## intermetallic Zr2PdMn3Al2 in P3m1
LDA results
density of states within about 0.2 eV of the Fermi level: 1.129 states/eV per atom
spin polarisation near the Fermi level: -33.90 %
largest spin moment on one atom: 3.170 μB

## intermetallic Pt3Cu4 in R3m, +2% biaxial strain in the (0001) plane
HSE06 results
density of states within about 0.2 eV of the Fermi level: 0.346 states/eV per atom

## BaEuIrZn6 in P3m1
r2SCAN+SOC results
density of states within about 0.2 eV of the Fermi level: 0.655 states/eV per atom
largest spin moment on one atom: 6.462 μB
largest orbital moment on one atom, in size: 0.315 μB

## intermetallic PtAu5 in C2/m
r2SCAN results
density of states within about 0.2 eV of the Fermi level: 0.304 states/eV per atom

## niobium telluride Nb5Te4 in I4/m, +0.5% biaxial strain in the (001) plane
PBEsol results
density of states within about 0.2 eV of the Fermi level: 0.586 states/eV per atom
energy relative to the unstrained cell: 0.455 meV/atom
mean in-plane stress, positive in tension: 0.866 GPa

## intermetallic NbV4Au5 in P4/mmm
PBEsol results
density of states within about 0.2 eV of the Fermi level: 1.152 states/eV per atom

## hafnium gold copper carbide Hf4AuCuC2 in P-6m2
PBEsol results
density of states within about 0.2 eV of the Fermi level: 0.715 states/eV per atom

## strontium gold aluminum germanide Sr2Au3AlGe4 in P-4m2, -0.8% uniaxial strain along [001]
r2SCAN results
density of states within about 0.2 eV of the Fermi level: 0.282 states/eV per atom

## L10 AuCu in P4/mmm, +1.6% uniaxial strain along [110]
TPSS results
density of states within about 0.2 eV of the Fermi level: 0.301 states/eV per atom
energy relative to the unstrained cell: 0.880 meV/atom
uniaxial stress, positive in tension: 0.203 GPa

## palladium germanide Pd2Ge in P4/nmm, -2.4% biaxial strain in the (001) plane
PBEsol results
density of states within about 0.2 eV of the Fermi level: 0.175 states/eV per atom
energy relative to the unstrained cell: 15.40 meV/atom
mean in-plane stress, positive in tension: -7.108 GPa

## tetragonal perovskite SRO in I4/mcm, -1.2% biaxial strain in the (100) plane
PBEsol results
density of states within about 0.2 eV of the Fermi level: 0.596 states/eV per atom
spin polarisation near the Fermi level: -17.93 %
largest spin moment on one atom: 1.011 μB
observed: SrRuO3 (Pnma): ordered moment 1.4 μB (for Ru, at a low temperature, by neutron diffraction, on a powder)

## intermetallic Ru3Co2Rh3 in Pmm2, +3% shear strain between [010] and [001]
PBEsol results
density of states within about 0.2 eV of the Fermi level: 1.234 states/eV per atom
spin polarisation near the Fermi level: 3.50 %
largest spin moment on one atom: 1.232 μB
energy relative to the unstrained cell: 3.596 meV/atom
shear stress: 3.055 GPa

## intermetallic Ni2Cu2Al3 in I4mm, +2.4% biaxial strain in the (001) plane
rev-vdW-DF2 results
density of states within about 0.2 eV of the Fermi level: 0.333 states/eV per atom

## beta-plutonium sesquioxide
LDA+U results
remark: doubtful
density of states within about 0.2 eV of the Fermi level: 0.709 states/eV per atom
spin polarisation near the Fermi level: 100 %

## zirconium tungsten titanium carbide ZrW2TiC4 in C2/m, +2.4% biaxial strain in the (001) plane, other dimensions held
r2SCAN results
density of states within about 0.2 eV of the Fermi level: 0.332 states/eV per atom
energy relative to the unstrained cell: 28.06 meV/atom
mean in-plane stress, positive in tension: 16.17 GPa

## FeSi-type chromium monogermanide, spins parallel
optB86b-vdW results
density of states within about 0.2 eV of the Fermi level: 0.978 states/eV per atom
spin polarisation near the Fermi level: 35.21 %
largest spin moment on one atom: 0.891 μB

## intermetallic Hf2IrGa3 in R-3m
PBEsol results
density of states within about 0.2 eV of the Fermi level: 0.523 states/eV per atom

## intermetallic Au2Ag6Bi in Immm, at 1.5 GPa
r2SCAN results
remark: doubtful: the k-mesh, or the interpolation on it, may be too coarse
density of states within about 0.2 eV of the Fermi level: 0.241 states/eV per atom

## intermetallic Ta3Ru2 in R-3m
LDA results
density of states within about 0.2 eV of the Fermi level: 1.005 states/eV per atom

## Mn2CrGeS6 in R3
r2SCAN results
density of states within about 0.2 eV of the Fermi level: 0.229 states/eV per atom
spin polarisation near the Fermi level: 30.71 %
largest spin moment on one atom: 3.642 μB

## SrCaPd2Al4Si2 in C2, -2.4% biaxial strain in the (100) plane
PBEsol results
density of states within about 0.2 eV of the Fermi level: 0.288 states/eV per atom
mean in-plane stress, positive in tension: -3.850 GPa

## intermetallic Hf6FeGa2 in P-62m, at 8 GPa
PBEsol results
density of states within about 0.2 eV of the Fermi level: 0.991 states/eV per atom

## Sn2SiGe2 in R3m
LDA results
density of states within about 0.2 eV of the Fermi level: 0.087 states/eV per atom

## Sr4Au3Sb in I4/mmm
HSE12s results
density of states within about 0.2 eV of the Fermi level: 0.518 states/eV per atom

## ordered VCl0.5I2.5 in Amm2
optPBE-vdW results
density of states within about 0.2 eV of the Fermi level: 0.657 states/eV per atom
spin polarisation near the Fermi level: 99.57 %
largest spin moment on one atom: 1.928 μB

## intermetallic Ta4VTi5 in P4/mmm, on the lattice of Ta4VMn5
r2SCAN+rVV10 results
density of states within about 0.2 eV of the Fermi level: 1.409 states/eV per atom

## A15 Nb3Au, -3.6% biaxial strain in the (001) plane, other dimensions held
r2SCAN results
density of states within about 0.2 eV of the Fermi level: 1.276 states/eV per atom
energy relative to the unstrained cell: 76.33 meV/atom
mean in-plane stress, positive in tension: -20.67 GPa

## Re2SSeTe2 in R3m
r2SCAN results
density of states within about 0.2 eV of the Fermi level: 0.814 states/eV per atom

## NbS (niobium monosulfide) in P-6m2, -0.75% uniaxial strain along [1-100]
SCAN+rVV10 results
density of states within about 0.2 eV of the Fermi level: 0.587 states/eV per atom
mean Fermi velocity: 6.010 10⁵ m/s
energy relative to the unstrained cell: 0.723 meV/atom
uniaxial stress, positive in tension: -1.842 GPa

## nickel palladium silicide NiPd5Si3 in I-4m2
r2SCAN results
density of states within about 0.2 eV of the Fermi level: 0.475 states/eV per atom
elastic constant C11: 245.0 GPa
elastic constant C12: 139.9 GPa
elastic constant C13: 136.2 GPa
elastic constant C33: 263.0 GPa
elastic constant C44: 43.48 GPa

## ZrN (zirconium nitride) in P-62m, on the lattice of ZrO
SCAN results
density of states within about 0.2 eV of the Fermi level: 0.481 states/eV per atom

## intermetallic Nb4Ag3 in P6/mmm
LDA results
density of states within about 0.2 eV of the Fermi level: 0.991 states/eV per atom